DFT results

PW91 predicts that a neutral F self-interstitial (F_i) in fluorite calcium fluoride (24 atoms per supercell) has a total spin magnetic moment of the cell of 1 μB and a highest spin moment of any atom of 0.446 μB.

PBE predicts that the (0001) surface of Cu3Sn (space group P63/mmc) (6.5 Å film) has a surface energy γ of 0.92 J m⁻².

PBE+D3(BJ) predicts that a freestanding sheet of In2GaSe3 (space group Cm) (1-layer-thick film) has a formation energy of -0.42 eV/atom.

PBEsol predicts that Co4NiCu (space group Cm) (remark: doubtful: it includes the strain energy of another functional's geometry) has a ΔH_mix relative to Co5Cu (Cm) and Ni5Cu (Cm) of -10.93 meV per atom.

PBEsol gives a neutral Nb vacancy in TaNbC2 (space group P-6m2) (36-atom cell) an average nearest-neighbor outward relaxation at the defect site of 0.172 Å and a greatest distance moved by any host atom of 0.185 Å.

r²SCAN gives a (11-20)-oriented PtCuAl4 surface (space group R-3m) (8.2 Å thick layer) a ⟨d_NN⟩ of 2.463 Å, a film thickness (nucleus to nucleus) of 6.080 Å and a shortest interatomic distance d_min of 2.408 Å.

PBE gives a (100)-oriented Ni3Fe surface (space group I4/mmm) (5.3 Å thick layer) a workfunction of 4.71 eV.

MACE-MPA-0 (machine-learned potential) predicts that the (11-20) surface of Al2PAs (space group R3m) (13.8 Å film) has a surface energy γ of 0.71 J m⁻².

LAK predicts that a sheet of Bi4S3Te3 has a conduction band minimum below the vacuum level of 4.78 eV.

SevenNet-l3i5 (machine-learned potential) predicts that a (11-20)-oriented ordered In0.5Al0.5P0.5Sb0.5 surface (space group R3m) (10.5 Å thick layer) has a surface energy γ of 0.28 J m⁻².

PBE gives W2MoSi6 (space group Immm) an atomic volume of 13.6 Å^3/atom.

r²SCAN predicts that neutral Ni on the Co site (NiCo) (site 2 of 2) in Co4NiSi10 (space group P-1) (30-atom supercell, referenced to the pure elements) (remark: doubtful: it includes the strain energy of another functional's geometry) has a defect formation enthalpy ΔH_f of -0.14 eV.

PBE gives HgTaO3 (space group Pm-3m) a lattice parameter along the a axis of 4.041 Å.

rSCAN gives zinc germanium nitride (space group R3m) a calculated VBM–CBM gap of 0.00 eV. Experimentally, ZnGeN2 (Pna21) has a band gap of 3.2 eV.

LDA gives a (11-20)-oriented ordered ZnS0.6Se0.4 surface (space group R3m) (3.9 Å thick layer) a conduction band minimum below the vacuum level of 2.84 eV.

HSE06 gives I substituting for Te (site 1 of 3) in a sheet of Sb4S3Te3 (1 in 6) a calculated largest gap near E_F of 1.045 eV and a calculated E_gap (HOMO-LUMO) of 0.000 eV.

PBEsol predicts that a (110)-oriented ordered Ta0.25Nb0.75 surface (space group Fm-3m) (7.0 Å thick layer) has a workfunction of 4.75 eV.

SevenNet-0 (machine-learned potential) gives a neutral Zr-on-Ta antisite in ZrTaC2 (space group R-3m) (28-atom cell, from the pure elements) a defect formation enthalpy ΔH_f of -0.32 eV.

vdW-DF-cx predicts that Ga at the Ge position (GaGe) (6-fold site) in ordered Ge1.5Si1.5N4 (space group Imm2) (1/6 substitution) (remark: doubtful) has a total spin magnetic moment of the cell of 0.077 μB and a highest spin moment of any atom of 0.011 μB.

HSE03 gives In at the Sn position (InSn) (site 2 of 2) in HgZn2Sn3P6 (space group P-4m2) (1/6 substitution) (remark: doubtful: a missing or small moment may come from starting with too little spin, or none) a total spin magnetic moment of the cell of 0.002 μB and a highest spin moment of any atom of 0.000 μB.

PBE predicts that Zn2TiO4 (space group P4122) has a lattice parameter along the a axis of 6.080 Å and a lattice parameter c of 8.490 Å. Measurements on it find a = 6.007, c = 8.415 Å (powder XRD).

PBEsol gives ordered Ba0.5Sr0.5Zr0.5Ti0.5O3 (space group F-43m) an incompressibility of 174 GPa.

LDA predicts that MoVS2Te2 (space group P-6m2) has an electronic DOS in a window of about ±0.4 eV centered on the Fermi energy of 0.547 states/eV per atom, a spin polarisation of the electronic states near the Fermi level of -7.90 % and a highest spin moment of any atom of 0.338 μB.

r²SCAN predicts that Hf3MoN4 (space group Pmn21) has an atomic volume of 11.4 Å^3/atom.

optB88-vdW gives a (101)-oriented AuTl2 surface (space group I4/mcm) (4.5 Å thick layer) (remark: doubtful) an electronic DOS in a window of about ±0.2 eV centered on the Fermi energy of 0.505 states/eV per atom.

HSE06@PBE predicts that a (11-20)-oriented ordered Mg0.5Zn0.5Se surface (space group P3m1) (8.3 Å thick layer) has a calculated smallest direct gap of 3.256 eV.

PBE+D3(BJ) gives ordered In0.5Ga0.5S0.5Se0.5 (space group R3m) a conduction-band effective mass of 0.12 m0.

HSE06@PBE predicts that a (11-20)-oriented KMgAs surface (space group P63mc) (8.9 Å thick layer) has a calculated smallest direct gap of 1.270 eV.

r²SCAN predicts that a (010)-oriented ordered Cs0.2K0.8 surface (space group C2/m) (7.4 Å thick layer) has a workfunction of 2.24 eV.

r²SCAN gives a (110)-oriented cesium sodium indium chloride surface (space group Fm-3m) (7.4 Å thick layer) a calculated VBM–CBM gap of 3.90 eV. Experimentally, bulk Cs2NaInCl6 (Fm-3m) has an optical gap of 4.9 eV (powder, UV-vis absorption).

AM05 predicts that a slab model of the (110) surface of indium phosphide (~8 Å thick, outermost In replaced by Y) has a valence band maximum below the vacuum level of 4.26 eV.

HSE06@PBE predicts that cubic diamond (carbon) has a calculated VBM–CBM gap of 5.28 eV. As measured, C (Fd-3m) has a band gap of 5.48 eV (diamond, CVD).